Q: What does rMS-RPBEl give for ScTiCu$_{4}$GeAl in P4/mmm, No. 123?
A: The cell volume per atom is 14.1 Å³ per atom.

Q: What does PBEsol give for Ba2MgH6 in P-3m1?
A: The cell volume per atom is 13.5 Å³ per atom.

Q: What does r²SCAN+D3(BJ) give for intermetallic Ti$_{2}$MoNbRu$_{4}$ in P4/mmm, No. 123?
A: The cell volume per atom is 14.7 Å³ per atom.

Q: What does r²SCAN give for ordered W$_{0.5}$Mo$_{0.5}$Ru in Pmmm, No. 47?
A: The cell volume per atom is 14.7 Å³ per atom.

Q: What does HSE06 give for antiperovskite La$_{3}$AlC?
A: The cell volume per atom is 28.5 Å³ per atom.

Task: estimate the r²SCAN result for ordered Mg$_{0.4}$Zn$_{0.2}$Cd$_{0.4}$S$_{0.4}$Te$_{0.6}$ in Cm, No. 8.
Answer: cell volume per atom 28.7 Å³ per atom

Task: estimate the LDA result for YIrP$_{2}$ (yttrium iridium phosphide) in I$\bar{4}$m2, No. 119.
Answer: cell volume per atom 17.5 Å³ per atom

Task: estimate the PET-OMAD-S (machine-learned potential) result for AgCuAl$_{2}$O$_{4}$ (silver copper aluminum oxide) in P$\bar{6}$m2, No. 187 (-1% isotropic strain within the (0001) plane).
Answer: cell volume per atom 10.3 Å³ per atom

Q: What does PBEsol give for YNbSe$_{4}$ (yttrium niobium selenide) in C2/c, No. 15 (-1% isotropic strain within the (010) plane)?
A: The cell volume per atom is 23.6 Å³ per atom.

Task: estimate the PBEsol result for YAlIn$_{2}$F$_{8}$ (yttrium aluminum indium fluoride) in P$\bar{1}$, No. 2.
Answer: cell volume per atom 15.7 Å³ per atom

Task: estimate the PBEsol result for BaCd$_{2}$Sb (barium cadmium antimonide) in P4mm, No. 99.
Answer: cell volume per atom 31.3 Å³ per atom

Q: What does r²SCAN+rVV10 give for ordered Sn$_{0.375}$Ge$_{0.25}$Si$_{0.375}$ in P3m1, No. 156?
A: The cell volume per atom is 25.7 Å³ per atom.

Q: What does LAK give for RuTe$_{2}$ (ruthenium telluride) in Pa$\bar{3}$, No. 205 (P = 1 GPa)?
A: The cell volume per atom is 23.3 Å³ per atom.
Experimentally, RuTe2 (Pa-3) at ambient pressure has a volume of 21.75 Å³/atom (diffraction).

Task: estimate the PET-OMat-S (machine-learned potential) result for BaCaCuGe (barium calcium copper germanide) in R3m, No. 160.
Answer: cell volume per atom 32.5 Å³ per atom

Q: What does PET-OMat-S (machine-learned potential) give for BaSr3Ag4Sb4 in C2/m?
A: The cell volume per atom is 30.0 Å³ per atom.

Q: What does MACE-MPA-0+D3(BJ) (machine-learned potential) give for SiO$_{2}$ in I$\bar{4}$, No. 82?
A: The cell volume per atom is 15.8 Å³ per atom.
As measured, SiO2 (P3121) has a volume of 12.58 Å³/atom (diffraction).